Calculated properties

Crystal  Symmetry  System  Functional  Remark  Result  measured
chalcopyrite AgGaSe2  I-42d, tetragonal  -  BLYP  -  formation energy -0.49 eV/atom  formation enthalpy -239.4 kJ/mol (298 K, EMF)
cubic SrGeO3  -  -  BLYP  -  volume 11.8 Å³/atom  SrGeO3 (C2/c): volume 15.91 Å³/atom (293 K, diffraction)
(NH4)6Sb4(SO4)3F12  P3, trigonal  -  HSE06+D3  -  calculated band gap 5.61 eV  -
C15 LaPt2  Fd-3m, cubic  -  RPBE  -  formation energy -1.06 eV/atom  -
perite PbBiO2Cl  -  -  r2SCAN  -  lattice constant a 5.653 Å; lattice constant b 12.504 Å; lattice constant c 5.596 Å  a = 5.627, b = 12.425, c = 5.575 Å (diffraction, on the paper's own axes)
orthorhombic LaGaO3  -  -  revPBE  of the electrons alone, at long wavelengths  refractive index 2.25; birefringence 0.0284  -
Rb2AgVS4  Fddd, orthorhombic  at the r2SCAN+rVV10 geometry  HSE06 with spin-orbit coupling  -  calculated least direct gap 2.48 eV  -
C15 TmPt2  -  -  revPBE  -  lattice constant a 7.682 Å  a = 7.556 Å (diffraction)
Ni3Sn-type Mg0.75Cd0.25  -  -  AM05  -  longitudinal speed of sound 4.51 km/s; transverse speed of sound 2.50 km/s; Debye temperature 299 K  Debye temperature 290 K (calorimetric, low-temperature limit)
VCl3  R-3  -  HSE06+D3  -  volume 22.5 Å³/atom  volume 22.62 Å³/atom (diffraction)
InBr  Cmcm, orthorhombic  -  MACE-MPA-0 (a learned potential that was trained on PBE), at its own relaxed structure and not DFT's  -  volume 34.9 Å³/atom  volume 32.67 Å³/atom (diffraction)
beta-NaFeO2  -  -  r2SCAN  -  volume 13.4 Å³/atom  volume 13.60 Å³/atom (diffraction)
baddeleyite (ZrO2)  -  -  r²SCAN0  -  calculated band gap 6.43 eV  band gap 5.5 eV
orthorhombic Mo2C  -  -  rev-vdW-DF2  -  lattice constant a 4.731 Å; lattice constant b 6.044 Å; lattice constant c 5.206 Å  a = 4.733, b = 6.029, c = 5.205 Å (orthorhombic beta phase, 300 K, Pbcn setting, powder XRD, on the paper's own axes)
orthorhombic GdScO3  -  with r2SCAN cell and atomic positions  r²SCAN with independent particles and HSE06's gap, at long wavelengths  -  refractive index 2.02; birefringence 0.0459  GdScO3 (Pnma): refractive index 2.17 (film, ellipsometry at 400 nm)
CrAs  Pnma  -  vdW-DF-cx  -  volume 14.8 Å³/atom  volume 15.57 Å³/atom (diffraction)
YCu2  Imma, orthorhombic  with r2SCAN cell and atomic positions  RPA  -  cohesive energy 3.82 eV per atom  -
SrBi2Nb2O9  Cmc2_1, orthorhombic  -  r²SCANh  -  lattice constant a 24.929 Å; lattice constant b 5.559 Å; lattice constant c 5.580 Å  a = 25, b = 5.506, c = 5.506 Å (diffraction, on the paper's own axes)
Heusler Mn2VGa  Fm-3m  -  MS2  -  magnetic moment 0.50 μB/atom  saturation moment per atom 0.45 μB (polycrystal, 5 K, SQUID VSM magnetisation)
vacancy-ordered double perovskite Cs2SnBr6  Fm-3m, cubic  -  RPBE  -  formation energy -1.25 eV/atom  -
alpha-CoI2  P-3m1, trigonal  -  LDA  -  volume 24.7 Å³/atom  -
rock-salt SrO  -  -  r²SCAN0  -  calculated least direct gap 5.93 eV  smallest direct gap 5.79 eV (NaCl type, single crystal, 2 K, direct gap at X point)
HgCr2Se4  Fd-3m  -  HSE06+D3  D3 may have made this false  lattice constant a 10.645 Å  a = 10.753 Å (spinel, 298 K)
monoclinic MoO2  -  -  PBEsol  -  calculated band gap 0.00 eV  -